formula; symmetry; case; measured; method; cell volume per atom [Å³ per atom]
BaS3; P-421m; -; BaS3 (P21212): volume 24.16 Å³/atom (diffraction); DFT-LDA; 23
BaNa2HfSe3S; Cm; -; -; BEEF-vdW; 29
VIr2Rh; P4/mmm; (110) biaxial strain, ε = -1%; -; r²SCAN; 13
ordered Sc0.75Al0.25N; Pm-3m; (001) biaxial strain, ε = +1.5%; -; rMS-RPBEl; 11
La3NiAg2; P4/mmm; -; -; r²SCAN; 26
ordered CsCd0.5Zn0.5P; P-6m2; -; -; MS2; 31
MgNbPt2; P4/mmm; -; -; r2SCAN-L; 16
Ca3SeC3; P-6m2; (0001) biaxial strain, ε = +1%; -; GGA-PBEsol; 19
Mo2GeSi3; P4/mmm; -; -; DFT-LDA; 13
CuAg3Si2Se6; P1; at 1.5 GPa; -; HSE; 23
Al2B3P5; Imm2; -; -; r²SCAN; 15
AgAl3; Cmcm; -; -; EAM (force field); 17
In5N4P; R3m; at 20 GPa; -; r²SCAN; 15
Sn3SiGe4; Cm; at 0.5 GPa; -; DFT-LDA; 25
Ga2AlAsSb2; I-4m2; -; -; OFR2; 21
Rb2TiCl4Br2; I4/mmm; (001) biaxial strain, ε = +1.6%; -; HSE; 32
Ca2ThTeS3; Amm2; -; -; GGA-PBEsol; 28
ordered ZnS0.25Te0.75; R3m; -; -; PET-OMat-S (machine-learned potential); 27
CuO; P42/mmc; -; CuO (C2/c): volume 9.85 Å³/atom (diffraction); r²SCAN; 11
ordered Mg0.5Zn0.5O; P4/nmm; +1.5% [100] uniaxial strain; -; rMS-RPBEl; 10
Fr2LuInI6; Fm-3m; -; -; HSE; 51
Pt6Zn2N; Fm-3m; -; -; PET-OMat-S (machine-learned potential); 15
Ba3SrCa2F6; C2/m; -; -; SG4; 26
MoPt4; I4/m; (001) biaxial strain, ε = +0.5%; -; mBEEF; 15